phenacite-type germanium(IV) nitride by PBEsol0 => computed band gap 4.2 eV
monoclinic HfPtSe4 in P2/m by vdW-DF-C09 (remark: doubtful: the gap is so narrow that the bands may be crossed or inverted) => computed band gap 0.0 eV
ScTi4TaGa8 in C2/m, -2% uniaxial strain along [001] by DFT (LDA) => computed band gap 0.0 eV
cubic magnesium germanide, at 1.5 gigapascals by DFT (r2SCAN) => computed band gap 0.4 eV; vs measured: Mg2Ge (Fm-3m) at ambient pressure: band gap 0.57 eV (optical indirect gap)
NiAs-type TiSb in P63/mmc, +3% uniaxial strain along [0001], other dimensions held by DFT (LDA) => computed band gap 0.0 eV
GeSiO4 in C2221 by hybrid DFT (HSE06) => computed band gap 6.3 eV
rhombohedral MgSb2TiS6 in R3 by DFT (LDA) => computed band gap 0.7 eV
trigonal ZrSSe in P3m1 by revTPSS => computed band gap 0.4 eV; vs measured: ZrSSe (alloy, P-3m1): band gap 1.32 eV (optical absorption)
trigonal ordered SnS1.5Te0.5 in P3m1 by DFT-PBE => computed band gap 0.0 eV
Mo3Se5Te, two-dimensional crystal by PBE0@PBE => computed band gap 2.5 eV
orthorhombic ordered Cd0.8Hg0.2Te in Imm2, uniaxially strained by +1% along [100] by DFT (LDA) => computed band gap 0.4 eV; vs measured: unstrained Cd0.8Hg0.2Te (alloy, F-43m): band gap 1.05 eV (300 K, optical transmission)
beta-silicon nitride in P63/m, uniaxially strained by +4.5% along [11-20] by DFT-PBE => computed band gap 4.2 eV; vs measured: unstrained Si3N4 (amorphous): band gap 5.0 eV (stoichiometric)
zinc-blende Si0.5Ge0.5 in F-43m by revPBE => computed band gap 0.6 eV; vs measured: Si0.5Ge0.5 (alloy, amorphous): optical gap 1.43 eV (film, hydrogenated a-Si,Ge:H, about 50 at.% Ge, magnetron sputtered, Tauc plot)
AlB2N3 in Cmc21, +1.2% shear strain between [010] and [001] by DFT-PBE => computed band gap 4.1 eV
monoclinic ordered CuS0.5Te0.5 in Cm by DFT-PBEsol => computed band gap 0.0 eV
tetragonal CuAsN2 in I-42d by DFT (LDA) => computed band gap 0.0 eV